EuAuGe (Imm2): theory against experiment

Volume: expt.: 22.27 Å³/atom (diffraction) | calculated: r²SCAN 22.25 Å³/atom; GGA-PBE 22.66 Å³/atom